Benchmark for C9H8BrN3O (P-1)

### Volume
| source | value | notes |
|---|---|---|
| r2SCAN+rVV10 | 10.31 Å³/atom | calculated |
| measured | 10.91 Å³/atom | 150 K, diffraction |